DFT-PBE gives NbTi3O8 (niobium titanium oxide) [C2/m] ((001)-plane biaxial strain: -1.2%) a maximum first-shell Nb–neighbour separation r_max of 2.019 Å and an out-of-plane strain normal to (001) of 1.437 %. r2SCAN+rVV10 gives NiPSe3 [R3] ((0001)-plane biaxial strain: +0.75%) a total magnetic moment per atom of 0.00 Bohr magnetons per atom. DFT-PBEsol gives HfWO5 (hafnium tungsten oxide) [Pmn21] ((010)-plane biaxial strain: +0.5%) a volume per atom of 14.2 Å³ per atom. DFT-PBE predicts that the Rb-Ni-Sn compound RbNi4Sn6 [Fddd] has a total magnetic moment per atom of 0.00 Bohr magnetons per atom. MACE-MPA-0+D3(BJ) (machine-learned potential) gives wurtzite InSb [P63mc] (+1.6% biaxial strain in the (0001) plane) (remark: without LO-TO splitting) an ω_max(Γ) of 178 1/cm. In experiments on unstrained InSb (zinc blende, F-43m), the highest zone-centre phonon is 180 cm⁻¹ (Raman spectroscopy). PET-MAD-S 1.6 (machine-learned potential) predicts that rock-salt SnP [Fm-3m] (+1.5% uniaxial strain parallel to [001]) (remark: without LO-TO splitting) has an ω_max(Γ) of 94 1/cm. DFT-PBE gives BaCdBiF (barium cadmium bismuth fluoride) [P4/nmm] (remark: doubtful: the cell is unstable against strain in DFT) an elastic constant C11 of 75.91 GPa, an elastic constant C12 of 17.37 GPa, an elastic constant C13 of 24.72 GPa, an elastic constant C33 of 38.70 GPa and an elastic constant C44 of -8.49 GPa. DFT-PBEsol predicts that Bi2TiAlO6 [R3] has a volume per atom of 11.6 Å³ per atom. HSE03 predicts that a free-standing 2D crystal of Bi5SbS9 (both in-plane lattice constants changed by +1%) has an E_vac − E_CBM of 5.34 eV. vdW-DF-cx predicts that TiTaSiGe [Pmmm] has a density of states within about 0.2 eV of the Fermi energy of 0.516 states/eV per atom. vdW-DF2 gives the Pd-Au-Ag compound Pd2Au3Ag [C2/m] a volume per atom of 19.5 Å³ per atom. HSE03 predicts that BiSb (bismuth antimonide) [R3m] (remark: doubtful: the gap is so narrow that the bands may be crossed or inverted) has a calculated Eg (direct) of 0.521 eV. DFT-PBEsol gives ordered PbS0.5Se0.5 [P4/nmm] a ΔEf of -0.53 eV per atom. DFT-HSE06 gives a free-standing 2D crystal of BiSb3S6 a calculated Eg (direct) of 2.283 eV. HSE06@PBE gives ordered AlP0.25As0.75 [Pmm2] ((001)-plane biaxial strain: +3%) a calculated Eg (direct) of 1.787 eV. SevenNet-l3i5 (machine-learned potential) predicts that Sc2InAlO6 [P-6m2] (remark: without LO-TO splitting) has an ω_max(Γ) of 745 1/cm.